{"formula": "ordered Al0.5Ga0.5N", "sg": "Pmn2_1", "xc": "DFT-LDA", "average volume per atom [Å3/atom]": 10.9}
{"formula": "W2VC2N", "sg": "Amm2", "case": "constrained to the NbW2C2N lattice", "xc": "r2SCAN meta-GGA", "calculated electronic band gap [eV]": 0.00}
{"formula": "Ni2PdSe4", "sg": "Cmmm", "xc": "DFT-LDA", "remark": "doubtful: it includes the strain energy of another functional's geometry", "E_form [eV per atom]": -0.19}
{"formula": "Zn3NCl2I", "sg": "Pm", "xc": "rVV10", "remark": "without LO-TO splitting", "highest optical phonon frequency at Γ [cm⁻¹]": 566}
{"formula": "rock-salt burnt lime", "sg": "Fm-3m", "case": "under biaxial strain of +1% in the (110) plane", "observed": "unstrained CaO (Fm-3m): volume 13.91 Å³/atom (diffraction)", "xc": "PBEsol0", "average volume per atom [Å3/atom]": 13.7}
{"formula": "Ti3Si4C7", "sg": "R3m", "xc": "vdW-DF3-opt2", "calculated electronic band gap [eV]": 0.85}
{"formula": "Zr2V", "sg": "P6/mmm", "xc": "SOGGA", "N(E) within ~0.2 eV of EF [states/eV per atom]": 0.879, "average Fermi velocity [10⁵ m/s]": 3.285, "spin polarisation in the vicinity of the Fermi level [%]": 23.66, "shear modulus (VRH average) [GPa]": 43.93, "modulus of elasticity (Hill average) [GPa]": 116.5, "C11 [GPa]": 197.0}
{"formula": "HfRuIrAl", "sg": "F-43m", "case": "+2% uniaxial strain along [111]", "xc": "DFT (PBEsol)", "remark": "without LO-TO splitting", "highest optical phonon frequency at Γ [cm⁻¹]": 287}